Computed values

Cd4Se3Te (P3m1, #156)
functional: revPBE0
computed direct gap Eg,dir: 1.697 eV

B3P2Sb (Imm2, #44), uniaxially strained by +2.4% along [100]
functional: HLE16
computed direct gap Eg,dir: 1.379 eV

zinc-blende CdSe (F-43m), +3% biaxial strain in the (111) plane
functional: LDA
computed direct gap Eg,dir: 0.261 eV
experimental value: unstrained CdSe (sphalerite, F-43m): band gap = 1.7 eV (300 K, direct)

Sr3S2Se (P-3m1, #164)
functional: B3LYP
computed direct gap Eg,dir: 4.203 eV

GaAlSb2 (R3m, #160)
functional: M05
computed direct gap Eg,dir: 1.532 eV

Ga3BP4 (R3m, #160)
functional: HSE06
computed direct gap Eg,dir: 1.541 eV
directionally averaged hole effective mass (harmonic mean): 0.242 m₀

ZnN6 (C2, #5), uniaxial strain ∥ [100]: +3%, transverse dimensions constant
functional: mTASK
computed direct gap Eg,dir: 4.854 eV

Ga2AlBP4 (R3m, #160), at the lattice parameters of Ga2AlBAs4
functional: HISS
computed direct gap Eg,dir: 1.698 eV

GaAlSe2 (Pnma, #62)
functional: HSE06
computed direct gap Eg,dir: 2.183 eV

FrLaO2 (P6_3/mmc, #194)
functional: PBEsol
computed direct gap Eg,dir: 2.768 eV

HfPb2GeO8 (Pmmm, #47)
functional: HSE06
computed direct gap Eg,dir: 1.474 eV

AuCu2SbS4 (I-42m, #121)
functional: HSE06
remark: doubtful
computed direct gap Eg,dir: 0.529 eV

In5P2As3 (I-4m2, #119)
functional: HSE06
computed direct gap Eg,dir: 0.739 eV
experimental value: In5P2As3 (alloy, F-43m): band gap = 0.79 eV (film, 77 K, photoluminescence)

AlBN2 (P-4m2, #115), uniaxially strained by -3% along [100]
functional: PBEsol
computed direct gap Eg,dir: 2.860 eV

BiTaO4 (Cm, #8)
functional: r²SCAN-L
computed direct gap Eg,dir: 3.441 eV
experimental value: BiTaO4 (P-1): band gap = 3.06 eV (powder, UV-vis diffuse reflectance)

Ga2AlBN4 (P-42m, #111)
functional: DSH
computed direct gap Eg,dir: 4.708 eV